DFT results

* V2Mn3Al (P4/mmm, No. 123): PET-OMat-S (machine-learned potential) (remark: without LO-TO splitting) highest zone-center phonon 330 cm-1
* MgCd2SeSTe (Cm, No. 8), (001) biaxial strain, ε_∥ = +3%, ε_⊥ = 0: PET-OMat-S+D3(BJ) (machine-learned potential) (remark: without LO-TO splitting) highest zone-center phonon 305 cm-1
* Ba4O3 (P-43m), +3.6% biaxial strain in the (111) plane: MACE-MPA-0 (machine-learned potential) (remark: without LO-TO splitting) highest zone-center phonon 287 cm-1
* ScBrI2 (Cm, No. 8): r2SCAN+D3(BJ) (remark: without LO-TO splitting) highest zone-center phonon 338 cm-1
* In2GaN3 (P-3m1, No. 164), 10 GPa: GGA-PBEsol (remark: without LO-TO splitting) highest zone-center phonon 600 cm-1
* CrAgTe4 (P2/m, No. 10): r²SCAN (remark: not the ground state; without LO-TO splitting) highest zone-center phonon 237 cm-1
* NbTe2 (R3m): HSE06+D3(BJ) (remark: without LO-TO splitting) highest zone-center phonon 274 cm-1 [measured: NbTe2 (monoclinic distorted 1T, C2/m): highest zone-centre phonon = 254.1 cm⁻¹ (Raman spectroscopy)]
* NiSn (P63/mmc, No. 194), -0.75% [0001] uniaxial strain: WC (remark: without LO-TO splitting) highest zone-center phonon 297 cm-1
* ordered Ba0.5Ca0.5N2 (C2, No. 5), -1% biaxial strain parallel to (001): PET-OMat-S (machine-learned potential) (remark: without LO-TO splitting) highest zone-center phonon 1595 cm-1
* ordered PtAl0.25Ga0.75Ge (P-43m, No. 215), -1% [001] uniaxial strain: GGA-PBEsol (remark: without LO-TO splitting) highest zone-center phonon 280 cm-1
* BeCdGe2P4 (I-4, No. 82): GGA-PBEsol (remark: without LO-TO splitting) highest zone-center phonon 535 cm-1
* wurtzite BP (P63mc, No. 186), -3.6% [0001] uniaxial strain: DFT-LDA (remark: without LO-TO splitting) highest zone-center phonon 858 cm-1 [measured: unstrained BP (zinc blende, F-43m): highest zone-centre phonon = 794 cm⁻¹ (300 K, Raman scattering)]
* In3AlNP3 (Cm, No. 8), shear strain of +1.8% between the [001] and [010] directions: r²SCAN (remark: without LO-TO splitting) highest zone-center phonon 491 cm-1
* LuScTe2BrCl (Pmm2): r2SCAN+D3(BJ) (remark: without LO-TO splitting) highest zone-center phonon 276 cm-1
* 8H-ZnS, (10-10) biaxial strain, ε_∥ = -3.6%, ε_⊥ = 0: GGA-PBEsol (remark: without LO-TO splitting) highest zone-center phonon 375 cm-1 [measured: unstrained ZnS (F-43m): highest zone-centre phonon = 277 cm⁻¹ (Raman scattering at room temperature)]
* Cr4Mg (I4/m): r²SCAN (remark: without LO-TO splitting) highest zone-center phonon 391 cm-1
* L10 NiFe, +3% strain along the [100] axis, no transverse cell relaxation: MACE-MPA-0 (machine-learned potential) (remark: without LO-TO splitting) highest zone-center phonon 236 cm-1
* AgZr4InC2 (P-6m2): GGA-PBEsol (remark: without LO-TO splitting) highest zone-center phonon 575 cm-1
* Y2ZnPd3 (R-3m, No. 166): r²SCAN (remark: without LO-TO splitting) highest zone-center phonon 250 cm-1
* LaSi2NbO8 (I-4, No. 82): PET-OMat-S+D3(BJ) (machine-learned potential) (remark: without LO-TO splitting) highest zone-center phonon 829 cm-1
* Ba2AgCuSb2 (P-6m2), on the lattice of Ba2AgCuAs2: rev-vdW-DF2 (remark: without LO-TO splitting) highest zone-center phonon 218 cm-1
* ScAgSe2 (P-421m, No. 113): r²SCAN (remark: without LO-TO splitting) highest zone-center phonon 230 cm-1
* Mg3BN3 (P63/mmc), -1.5% uniaxial strain along [1-100]: r²SCAN (remark: without LO-TO splitting) highest zone-center phonon 1852 cm-1
* CuSnSeS2 (C2/m, No. 12), fixed PdSnSeS2 cell: rVV10 (remark: without LO-TO splitting) highest zone-center phonon 331 cm-1